Simulation summary

At the r²SCAN level, triclinic Cu₃In₉Se₁₄ [P1, #1] shows an average volume per atom of 28.1 Å3/atom.

According to r²SCAN, orthorhombic magnesium silicon nitride (MgSiN₂) [Pmc2₁, #26] has a B_0 of 186 GPa. In experiments on MgSiN2 (Pna21), the bulk modulus is 184 GPa (powder).

According to r²SCAN, orthorhombic N₃NbTi₄ [Cmcm, #63] has a formation energy from the elements of -1.50 eV atom⁻¹.

At the the bands' velocities (r²SCAN, with PBEsol's spin-orbit correction) level, cubic CuHf₄Ru₃Sb₄ [P4̄3m, #215] (spin-orbit: if heavy) shows an ω_p (r2SCAN + SOC correction, if any) of 2.36 eV.

At the r²SCAN level, tetragonal strontium zinc oxide (SrZnO₂) [I4̄m2, #119] shows a formation energy from the elements of -2.15 eV atom⁻¹.

At the r²SCAN+U level, Ti2Nb7O9 [P4/mmm] shows an average volume per atom of 12.2 Å3/atom.

According to r²SCAN, cubic La₄MgRu [F4̄3m, #216] has a B_0 of 45 GPa.

According to r²SCAN, monoclinic BaCaO₁₂Sn₂Te₂ [P2₁, #4] has a r2SCAN-BTE κ_l ∥ a at room temperature of 4.02 W m-1 K-1, a component of the lattice thermal conductivity tensor along b at room temperature (DFT-r2SCAN, BTE) of 5.68 W m-1 K-1, a κ_L along c at room temperature (r2SCAN-BTE) of 3.89 W m-1 K-1, a thermal-conductivity-weighted median phonon mean free path at room temperature from r2SCAN BTE calculations of 41.1 nm, an isotopically pure average lattice thermal conductivity at room temperature (r2SCAN, BTE) of 4.56 W m-1 K-1 and a four-phonon contribution to the total scattering rate of heat-carrying phonons at room temperature (BTE, r2SCAN) of 3.6 %.